Simulation summary

## CsNO2 [Imm2]
DFT (LDA) results
remark: without LO-TO splitting
ω_max(Γ): 1346 cm⁻¹

## In₇P₂As₂Sb₃ [R3m], +2.4% strain along the [0001] axis, no transverse cell relaxation
DFT (r2SCAN) results
remark: without LO-TO splitting
ω_max(Γ): 295 cm⁻¹

## Zn₂PN₃ [Cmc2₁]
DFT (r2SCAN) results
remark: without LO-TO splitting
ω_max(Γ): 991 cm⁻¹

## KNbO3 [Amm2], +1.6% biaxial strain in the (010) plane
DFT (r2SCAN) results
remark: without LO-TO splitting
ω_max(Γ): 612 cm⁻¹
experimental value: unstrained KNbO3 (orthorhombic perovskite, Amm2): highest zone-centre phonon = 600 cm⁻¹ (ceramic, 300 K, Raman)

## BaO [P6₃/mmc]
DFT (r2SCAN) results
remark: without LO-TO splitting
ω_max(Γ): 253 cm⁻¹
experimental value: BaO (Fm-3m): highest zone-centre phonon = 146 cm⁻¹ (infrared TO mode)

## C [Fd-3m], +1.5% shear, axes [110] and [001]
DFT (PBEsol) results
remark: without LO-TO splitting
ω_max(Γ): 1326 cm⁻¹
experimental value: unstrained C (diamond, Fd-3m): highest zone-centre phonon = 1332 cm⁻¹ (single crystal, Raman)

## RuRh₂Zn [I-4m2]
SevenNet-0 (machine-learned potential) results
remark: without LO-TO splitting
ω_max(Γ): 203 cm⁻¹

## LaMnFeGe₂ [I-4m2], using the LaMnFeSi₂ cell parameters
DFT (PBEsol) results
remark: without LO-TO splitting
ω_max(Γ): 318 cm⁻¹

## HfTaNbMo₃ [Cmm2]
DFT (PBEsol) results
remark: without LO-TO splitting
ω_max(Γ): 227 cm⁻¹

## Mg2AuNi [P4/mmm]
PET-OMat-S (machine-learned potential) results
remark: without LO-TO splitting
ω_max(Γ): 302 cm⁻¹

## Sr3VPO8 [R3m], at 5 GPa
DFT (r2SCAN) results
remark: without LO-TO splitting
ω_max(Γ): 1050 cm⁻¹

## MgHg2Zn3Te6 [P3m1], -2.4% uniaxial strain along [0001]
DFT (PBEsol) results
remark: without LO-TO splitting
ω_max(Γ): 278 cm⁻¹

## Ge₃Se₄O₂ [P1], (010) plane strained biaxially by +2.4%
DFT (r2SCAN) results
remark: without LO-TO splitting
ω_max(Γ): 786 cm⁻¹

## Hg₄CdSe₂Te₃ [Imm2], +1% biaxial (010) strain at constant perpendicular cell length
DFT (r2SCAN) results
remark: without LO-TO splitting
ω_max(Γ): 161 cm⁻¹

## CaMg₅Bi₄ [P-3m1]
DFT (PBEsol) results
remark: without LO-TO splitting
ω_max(Γ): 233 cm⁻¹

## Zr₂Cd₃ [P4/nmm]
MACE-MPA-0 (machine-learned potential) results
remark: without LO-TO splitting
ω_max(Γ): 174 cm⁻¹

## Pb₃Si₄Ge₇ [R3m]
DFT (r2SCAN) results
remark: without LO-TO splitting
ω_max(Γ): 385 cm⁻¹

## Zr₄Ge₂CN [P-3m1]
hybrid DFT (HSE06) results
remark: without LO-TO splitting
ω_max(Γ): 585 cm⁻¹

## SnGe₇C₂ [I-4m2], (100) plane strained biaxially by -1%
DFT (PBEsol) results
remark: without LO-TO splitting
ω_max(Γ): 500 cm⁻¹

## Ti₂GaP [R-3m]
hybrid DFT (HSE06) results
remark: without LO-TO splitting
ω_max(Γ): 446 cm⁻¹

## Mg2LaTaO6 [C2/m]
MACE-MPA-0 (machine-learned potential) results
remark: without LO-TO splitting
ω_max(Γ): 767 cm⁻¹

## TaVWRu [P4mm]
DFT (PBEsol) results
remark: without LO-TO splitting
ω_max(Γ): 307 cm⁻¹

## Pt₂Se₃Te [P3m1], +2% strain applied along the [1-100] axis
rVV10 results
remark: without LO-TO splitting
ω_max(Γ): 198 cm⁻¹

## CdSnZn₂Te₄ [I-4], +1.5% strain applied along the [001] axis
DFT (PBEsol) results
remark: without LO-TO splitting
ω_max(Γ): 177 cm⁻¹

## Lu2BiPO8 [C2]
SevenNet-0 (machine-learned potential) results
remark: without LO-TO splitting
ω_max(Γ): 914 cm⁻¹

## NiP [Cmcm], using the MoP cell parameters
PET-MAD-S 1.6 (machine-learned potential) results
remark: without LO-TO splitting
ω_max(Γ): 232 cm⁻¹

## LiYS2 [I41/amd]
r2SCAN+D3(BJ) results
remark: without LO-TO splitting
ω_max(Γ): 300 cm⁻¹

## LaScGe₂O₇ [C2]
SevenNet-0+D3(BJ) (machine-learned potential) results
remark: without LO-TO splitting
ω_max(Γ): 792 cm⁻¹

## Ca₂GeO₄ [Ama2]
rigid-ion Morse (force field) results
remark: without LO-TO splitting
ω_max(Γ): 865 cm⁻¹

## HfTi₂C₂ [R-3m]
PET-MAD-S 1.6 (machine-learned potential) results
remark: without LO-TO splitting
ω_max(Γ): 620 cm⁻¹

## PbSiGe₂ [Pmm2]
PET-OMat-S (machine-learned potential) results
remark: without LO-TO splitting
ω_max(Γ): 328 cm⁻¹

## CoSiN₂ [P6₃/mmc], using the CoCN₂ cell parameters
vdW-DF2 results
remark: without LO-TO splitting
ω_max(Γ): 1268 cm⁻¹